neltnerite (CaMn6SiO12): theory against experiment

### Volume
| source | value | notes |
|---|---|---|
| expt. | 10.52 Å³/atom | diffraction |
| r2SCAN+U | 10.66 Å³/atom | calculated |

### Density
| source | value | notes |
|---|---|---|
| expt. | 4.65 g/cm³ | neltnerite, X-ray cell |
| r2SCAN+U | 4.59 g/cm³ | calculated |